DFT results

Pt₃PdGe₈ (No. 221) was studied in SevenNet-l3i5 (machine-learned potential), where its Voigt–Reuss–Hill shear modulus equals 5.70 GPa, its Young's modulus E in the Hill approximation equals 16.75 GPa, its elastic stiffness constant C11 equals 98.96 GPa, its elastic stiffness constant C12 equals 90.96 GPa, its elastic stiffness constant C44 equals 7.22 GPa and its isotropic Poisson ratio (VRH) equals 0.470. C₁₂H₈N₂O₄ (No. 2) was studied in HSE06+D3(BJ), where its calculated band gap E_g equals 3.35 eV. Within r2SCAN+D3(BJ), C4H6O4 (P21/c) is found to have a bulk elastic modulus of 12 GPa. Cu3ZnAl2 (Imma) was studied in LDA, where its density of states within about 0.4 eV of the Fermi energy equals 0.199 states/eV per atom. Within HSE06, CrVO4-type AlPO₄ is found to have a calculated minimum direct energy gap of 7.418 eV. MnSrP (No. 129) (at a pressure of 4.5 GPa) was studied in r²SCAN, where its mean atomic volume equals 20.4 Å³/atom. Ni₂Pt₅Co₂Pd (No. 10) (ε_[100] = -1%, uniaxial) was studied in PBEsol+DMFT, where its largest screened d-shell local moment in the paramagnetic phase equals 1.414 μ_B, its instantaneous d-shell moment (maximum over sites) equals 1.852 μ_B and its effective mass enhancement equals 2.420. MoCa₂O₅ (No. 5) ((001) biaxial strain, ε_∥ = -2.25%, ε_⊥ = 0) was studied in HSE06, where its calculated band gap E_g equals 4.53 eV. Within SevenNet-0 (machine-learned potential), SnGe₃S₄ (No. 47) is found to have a mean atomic volume of 21.4 Å³/atom. Within OFR2, AlIn₅N₄As₂ (No. 156) is found to have a calculated band gap E_g of 0.00 eV. Al₄GaP₂As₃ (No. 160) (shear strain of +3.6% between the [112̄0] and [0001] directions) was studied in HSE06, where its mean nearest-neighbor separation equals 2.400 Å, its shortest P–neighbor distance in the first coordination shell equals 2.369 Å and its longest P–X distance (X = first-shell neighbor) equals 2.412 Å. Within SevenNet-0 (machine-learned potential), Cs4RbAuO2Se (P4/mmm) is found to have a bulk elastic modulus of 17 GPa. hexagonal Gd₂O₃ (No. 164) ((112̄0)-plane biaxial strain: +0.8%) was studied in HSE06, where its total magnetic moment per atom equals 2.80 μ_B/atom. Within SevenNet-l3i5 (machine-learned potential), ZnMgS₂ (No. 115) ((001)-plane biaxial strain: -0.75%) is found to have a wavenumber of the lowest-lying optical phonon at the Brillouin zone centre (negative if imaginary) of 101.4 cm^-1. Within PET-OMat-S (machine-learned potential), ZnFeIr2 (Fm-3m) is found to have a formation enthalpy of -0.11 eV atom⁻¹. Within PBEsol, Ni₅Co₄Fe₃ (No. 25) is found to have a density of states within about 0.4 eV of the Fermi energy of 0.916 states/eV per atom, an electron spin polarization in an energy window around E_F of -40.88 % and a max. atomic spin moment m_s of 2.687 μ_B. NiCo₂Ir₁₂ (No. 87) ((001) biaxial strain, ε_∥ = +1.6%, ε_⊥ = 0) was studied in PBEsol+DMFT, where its largest screened d-shell local moment in the paramagnetic phase equals 0.610 μ_B, its instantaneous d-shell moment (maximum over sites) equals 1.605 μ_B and its effective mass enhancement equals 1.305. Within r²SCAN, GaIn₄P₄As (No. 119) is found to have a bulk elastic modulus of 69 GPa. In₄SrBaO₈ (No. 6) (at a pressure of 12 GPa) was studied in LMBJ, where its calculated band gap E_g equals 4.55 eV. Within GFN1-xTB (tight binding), Si₃Ge₄ (No. 12) (at a pressure of 2 GPa) (remark: doubtful) is found to have an electron band mass of 0.32 m₀. Within r2SCAN+rVV10, YFe2CoC (P4/mmm) is found to have a total magnetic moment per atom of 1.18 μ_B/atom. Pb₃Sn₂Si₃ (No. 38) ((001)-plane biaxial strain: -1.5%) was studied in PBEsol, where its strain energy per atom equals 2.858 meV/atom and its avg. in-plane stress (+ = tension) equals -0.988 GPa. Within rVV10, C₆H₈N₁₀O₁₀ (No. 2) ((010)-plane biaxial strain: -1.6%) is found to have a mean atomic volume of 9.8 Å³/atom. In experiments on unstrained C6H8N10O10 (P-1), the volume is 10.11 Å³/atom (173 K, diffraction). Co₄HfGe₃ (No. 139) was studied in r²SCAN (remark: doubtful: it relaxed to a cell whose proportions differ from the given one's by over 8%), where its S-wave velocity of the polycrystalline material equals 1.530 km/s and its Debye characteristic temperature from elastic data equals 221.0 K. VW3S2Se6 (P-6m2) was studied in LDA, where its total magnetic moment per atom equals 0.05 μ_B/atom. Al₃InB₂N₆ (No. 156) (at a pressure of 10 GPa) was studied in PBEsol, where its electron band mass equals 0.77 m₀. La4NiPt3Sn2 (Cm) (+1% biaxial strain in the (010) plane) was studied in PBEsol, where its reflectance at 589 nm equals 52.28 %, its RI at 589 nm equals 3.017, its k (589 nm) equals 3.026, its RI at 193 nm equals 1.150 and its k (193 nm) equals 2.139. Mg₃HgS₃Te (No. 156) was studied in PBEsol, where its bulk elastic modulus equals 51 GPa. Within r²SCAN, AlInAu₂Y (No. 129) is found to have a formation enthalpy of -0.64 eV atom⁻¹. Within MS-PBEl, HfO₂ (No. 60) (ε_[001] = -0.75%, uniaxial) is found to have a strain energy per atom of 0.559 meV/atom and a uniaxial stress (tension positive) of -1.700 GPa. Within LDA, C38H40Cl6N6O2S2 (P-1) (at 1 GPa) (remark: doubtful: the cell isn't fully relaxed) is found to have an electron band mass of 0.78 m₀. MnAs₂Se₂ (No. 164) was studied in HSE06, where its density of states within about 0.2 eV of the Fermi energy equals 0.300 states/eV per atom and its max. atomic spin moment m_s equals 3.513 μ_B.